Computed values

Formula; Symmetry; System; Method; Volume [Å³ per atom]; experimental value
CsScS2; P6_3/mmc, hexagonal; at p = 3 GPa; PET-MAD-S 1.6 (machine-learned potential); 24.5; -
2H-YCuO2; -; uniaxially strained by +1.6% along [0001]; r2SCAN; 15.4; -
ordered Cd0.5Hg0.5S; I-42d, tetragonal; -; r²SCAN-L; 26.2; -
InSbSe3; Cmc2_1, orthorhombic; -; LDA; 25.5; -
TaW4; I4/m; -; PBEsol; 16.0; -
Cd3Hg3Se2S4; Cm, monoclinic; -; r²SCAN+rVV10; 26.4; -
alpha-Sn; Fd-3m, cubic; +2.4% biaxial strain parallel to (001); TM; 35.2; unstrained Sn (Fd-3m): volume 34.19 Å³/atom (diffraction)
RhB2; Pmmn; -; TM; 9.1; -
VPd; Pmma, orthorhombic; uniaxially strained by -0.75% along [100]; HSE06; 13.8; -
γ-TiAl; P4/mmm, tetragonal; -; BEEF-vdW; 16.2; -
Sn3PbSSe2Te; Pmm2, orthorhombic; -; PBEsol; 27.3; -
FeIr3; P4/mmm, tetragonal; -; BLYP; 14.7; -